First-principles data

crystal  space group  system  theory  remark  result  experiment
ordered Cs2KSb0.5P0.5  P-6m2, hexagonal  -  PET-MAD-S 1.6 (machine-learned potential)  -  Hill shear modulus 6.16 GPa; VRH-averaged elastic modulus E 15.75 GPa; c11 20.60 GPa; c12 9.78 GPa; c13 6.48 GPa; c33 19.96 GPa  -
monoclinic AlNbO4  C2/m  -1.6% uniaxial strain along [010]  r2SCAN+rVV10  -  computed minimum direct band gap 4.246 eV  -
L10 TiRh  -  -  r2SCAN  -  cell volume per atom 14.7 Å³/atom  volume 14.60 Å³/atom (diffraction)
MnFe2Si  Fm-3m  -  LDA  -  net magnetic moment μ 0.75 μ_B/atom  saturation moment per atom 0.44 μB (L21, spontaneous magnetisation at 4.2 or 5 K)
GaAl2B2As5  R3m, rhombohedral  -  evGW0@r2SCAN  -  absorption edge at α = 10 μm⁻¹ 3.078 eV; reflectance (589 nm) 28.39 %; refractive index at 589 nm 3.279; k at 589 nm 0.084; refractive index at 193 nm 2.158; k at 193 nm 3.314  -
Mg2Ge3ZnS6  P2/m, monoclinic  -  PBEsol  -  electronic DOS in a window of about ±0.4 eV centered on the Fermi energy 0.057 states/eV per atom  -
AgCdAlTe3  Cm, monoclinic  -  MS0  doubtful  directionally averaged hole effective mass (harmonic mean) 0.623 m_e  -
SnGeC4  P-3m1  -  r2SCAN  -  computed bandgap energy 0.00 eV  -
Xe  Im-3m, cubic  at 4.5 gigapascals  LDA  -  cell volume per atom 38.3 Å³/atom  -
CuNb2O6  P42/mnm, tetragonal  -  HSE12  -  computed bandgap energy 3.50 eV  CuNb2O6 (phase not stated): band gap 1.9 eV (powder, p-type, solution combustion synthesis, calcined at 600 C)
Nb3Mo2Cu  P4/mmm, tetragonal  -  HISS  -  wavenumber of the lowest-lying optical phonon at the Brillouin zone centre (negative if imaginary) 65.66 cm^-1  -
TiTa2GeC4  R3m  -  PBEsol  -  cell volume per atom 10.7 Å³/atom  -
PtNi15  P-6m2, hexagonal  -  EAM (force field)  -  wavenumber of the lowest-lying optical phonon at the Brillouin zone centre (negative if imaginary) 81.00 cm^-1  -
Hg2Cd2S3Te  Cm  -  SevenNet-l3i5 (machine-learned potential)  -  wavenumber of the lowest-lying optical phonon at the Brillouin zone centre (negative if imaginary) 22.85 cm^-1  -
W2Mo2S2Te5Se  Cm  +3% biaxial strain in the (001) plane, other dimensions held  CHGNet 0.3.0+D3(BJ) (machine-learned potential)  -  E_strained − E_unstrained 14.81 meV/atom; mean in-plane normal stress in the tension-positive convention 3.065 GPa  -
RbNa2AgO2  I4/mmm  -  MACE-MPA-0 (machine-learned potential)  -  bulk modulus B_0 33 GPa  -